Simulation summary

Within PET-MAD-S 1.6+D3(BJ) (machine-learned potential), trigonal Te [P3121] (-2% biaxial strain in the (0001) plane) is found to have a lowest optical phonon at the zone centre (negative if imaginary) of 82.91 cm⁻¹. ordered Ga<sub>0.5</sub>Al<sub>0.5</sub>P<sub>0.5</sub>Sb<sub>0.5</sub> [Cm] was studied in PBE+D3(BJ), where its mean electron mass equals 0.11 m_e. zirconium nitride (ZrN) [P6<sub>3</sub>/mmc] was studied in RPBE, where its density of states within about 0.2 eV of the Fermi level equals 0.371 states/eV per atom. Na<sub>6</sub>MnSi<sub>3</sub>P [P6<sub>3</sub>mc] was studied in DFT-PBE, where its lattice constant a equals 9.382 Å and its lattice constant c equals 7.048 Å. Within r²SCAN+rVV10, ZrGeTe [P4/nmm] (uniaxially strained by -1.2% along [001]) is found to have an energy relative to the unstrained cell of 0.907 meV/atom and a uniaxial stress, positive in tension of -1.229 GPa. Within DFT (LDA), Ti<sub>2</sub>TaAg<sub>3</sub> [P4/mmm] is found to have a density of 10.41 g/cm³, a mean distance to the nearest neighbour of 2.748 Å, a lattice constant a of 2.748 Å, a lattice constant c of 12.68 Å and a mean distance from the Ag site to its first shell of neighbours of 2.945 Å. Within DFT-PBE, carbon (C) [Fd-3m] is found to have a shear modulus (Hill average) of 523.0 GPa, a Young's modulus (Hill average) of 1116 GPa, an elastic constant C11 of 1054 GPa, an elastic constant C12 of 117.8 GPa and an elastic constant C44 of 563.1 GPa. In experiments on it, the shear modulus is 534 GPa, the Young's modulus is 1141 GPa (diamond, indenter tip), the C11 is 1076 GPa (diamond, single crystal, 298 K, adiabatic), the C12 is 125 GPa (diamond, 300 K) and the C44 is 566 GPa (diamond, single crystal, 298 K). FePtNi<sub>2</sub> [Pmmm] (+2.4% isotropic strain within the (001) plane) was studied in DFT (LDA), where its volume equals 12 Å³/atom. KAuF4 [I4/mcm] was studied in PBE+D3(BJ), where its volume equals 18 Å³/atom. Experiment gives it a volume of 17.01 Å³/atom (diffraction). Within EAM (force field), ZrTa [R-3m] is found to have an elastic constant C44 of 21.80 GPa, a Poisson's ratio (Hill average) of 0.395, a longitudinal speed of sound in a polycrystal of 3.624 km/s, a transverse speed of sound in a polycrystal of 1.508 km/s and an elastic Debye temperature of 185.3 K. Within HSE06@PBE, SnSiO4 [Cmmm] (+0.75% biaxial strain in the (001) plane) is found to have a calculated smallest direct gap of 3.539 eV. Within DFT-PBEsol, ordered Si<sub>2.5</sub>Ge<sub>0.5</sub>C<sub>2</sub> [I-4m2] is found to have a density of states within about 0.2 eV of the Fermi level of 0.130 states/eV per atom. ordered Si<sub>0.5</sub>Ge<sub>0.5</sub> [Cm] (+1% isotropic strain within the (001) plane) was studied in r²SCAN+rVV10, where its hole mass (harmonic mean over directions) equals 0.154 m_e, its energy relative to the unstrained cell equals 2.628 meV/atom and its mean in-plane stress, positive in tension equals 1.969 GPa. MnFe<sub>2</sub>Pt<sub>3</sub>Ni<sub>6</sub> [Pmm2] was studied in DFT-PBEsol, where its longest distance from Mn to its first shell of neighbours equals 2.605 Å. FeCo3PtNi3 [P-4m2] was studied in DFT-PBEsol, where its net moment equals 1.2 μB/atom. MgCdCo4O6 [Cm] was studied in DFT-PBEsol (remark: not the ground state), where its density of states within about 0.4 eV of the Fermi level equals 0.696 states/eV per atom, its spin polarisation near the Fermi level equals -86.87 % and its largest spin moment on one atom equals 2.556 μB.